Simulation summary

ZnAl₂P₂I₂ (C2, #5), +2% biaxial strain in (001), no Poisson relaxation by HSE06@PBE → calculated minimum direct band gap 2.215 eV
PbSnSeTe (P4/mmm, #123), +3.6% (001) biaxial strain by WC → volume per atom 32.6 Å³/atom
TiTe (titanium(II) telluride) (Fm3̄m, #225) by GGA-PBE (remark: not the ground state) → volume per atom 23.1 Å³/atom; vs measured: TiTe (P63/mmc): volume 20.34 Å³/atom (diffraction)
BaSrCrO₄ (Pna2₁, #33) by PBE+U → volume per atom 17.0 Å³/atom
hexagonal molybdenum monophosphide, -1.5% (0001) biaxial strain by PET-MAD-S 1.6 (machine-learned potential) → total energy per atom referenced to zero strain 6.923 meV atom⁻¹, mean in-plane stress σ∥ (positive = tensile) -5.217 GPa
HfSnS₂Se₂, two-dimensional crystal, uniaxially strained in-plane by +2%, normal to a shortest lattice vector by MS2 (remark: doubtful: the gap is so narrow that the bands may be crossed or inverted) → calculated minimum direct band gap 0.776 eV
GaAl₂AsSb₂ (Imm2, #44), P = 6 GPa by GGA-PBEsol → min. optical phonon freq. at Γ (imag. as negative) 47.19 cm^-1
Hf₂ZrV (Imm2, #44) by GGA-PBE → density of states within about 0.2 eV of the Fermi energy 1.377 states/eV per atom, Fermi-surface average of vF 2.224 10⁵ m/s, spin polarization near the Fermi level -33.91 %, largest local spin magnetic moment μ_spin 1.445 μ_B
Ni₂ZnCu (Fm3̄m, #225) by revPBE (remark: doubtful) → density of states within about 0.2 eV of the Fermi energy 0.311 states/eV per atom
YRuBi (F4̄3m, #216) by SevenNet-0 (machine-learned potential) → speed of sound (longitudinal, polycrystalline) 3.614 km s⁻¹, transverse elastic wave velocity in the polycrystal 1.687 km s⁻¹, elastic-constant Debye temperature TD 195.2 K
Ge₂SSe (Amm2, #38) by r2SCAN+rVV10 (remark: doubtful) → mh* (harmonic average over directions) 0.141 m₀
TiNbN2 (R-3m) by GGA-PBE → density of states within about 0.2 eV of the Fermi energy 0.436 states/eV per atom, Fermi-surface average of vF 7.107 10⁵ m/s